First-principles data

PBEsol+D3 predicts that the B2 MgAg (110) surface (film thickness 11.6 Å) (remark: doubtful: it includes the strain energy of another functional's geometry) has a surface energy per unit area of 1.39 J/m2.
DFT (PBEsol) predicts that the NaSn2 (100) surface [Fmmm, #69] (film thickness 7.0 Å) has an average nearest-neighbour interatomic distance of 3.134 Å, a height difference between the highest and lowest nuclei in the film of 4.973 Å and a min. internuclear distance of 2.991 Å.
DFT (r2SCAN) gives the Vac(V)^0 defect in tetragonal scheelite bismuth vanadate (supercell size: 24 atoms, reference: pure elements) an E_f of 14.98 eV.
MACE-MPA-0 (machine-learned potential) predicts that the δ-AuSn (10-10) surface (film thickness 3.8 Å) has a surface energy per unit area of 0.40 J/m2.
DFT-LDA gives the Sn(Sb) defect in CuPt-ordered Ga2AsSb [R3m, #160] (x_Sn = 25%) an electronic density of states near the Fermi level (within about 0.4 eV) of 0.162 states/eV per atom.
MACE-MPA-0 (machine-learned potential) gives a neutral Ni vacancy in V2CoNiSi2 [R3m] (24-atom cell, from the pure elements) an E_f of 1.26 eV.
DFT (r2SCAN) predicts that the Se(Cl) defect in a sheet of CdCl2 (cadmium chloride) (1 of 24 replaced) (remark: doubtful) has an E_vac − E_VBM of 7.56 eV.
hybrid DFT (HSE06) gives an ultrathin sheet of NaSbSeTe [Pmn2_1, #31] (number of layers: 1) (remark: doubtful: the k-mesh, or the interpolation on it, may be too coarse) a computed Eg (direct) of 0.466 eV.
optB86b-vdW gives the B20 cobalt monogermanide (001) surface (film thickness 7.0 Å) an E_vac − EF of 4.68 eV.
DFT (r2SCAN) predicts that Y4P2Se2S [P-42m, #111] (remark: doubtful: it includes the strain energy of another functional's geometry) has an alloy formation enthalpy from the P-43m parent compounds Y4P2Se3 and Y4P2S3 of -1.723 meV/atom.
WC gives the Ni(Co) defect (next to 12 Co) in Co3Cu [P-6m2, #187] (x_Ni = 16.7%) an electronic density of states near the Fermi level (within about 0.4 eV) of 1.030 states/eV per atom, a spin polarization ratio near the Fermi energy of -63.27 %, a total magnetic moment per cell of 8.849 μB and a maximum local spin moment of 1.717 μB.
HSE06@PBE gives Ga3P2Sb [Imm2, #44] a computed E_gap of 1.32 eV. In experiments on Ga3P2Sb (alloy, F-43m), the band gap is 1.65 eV (film).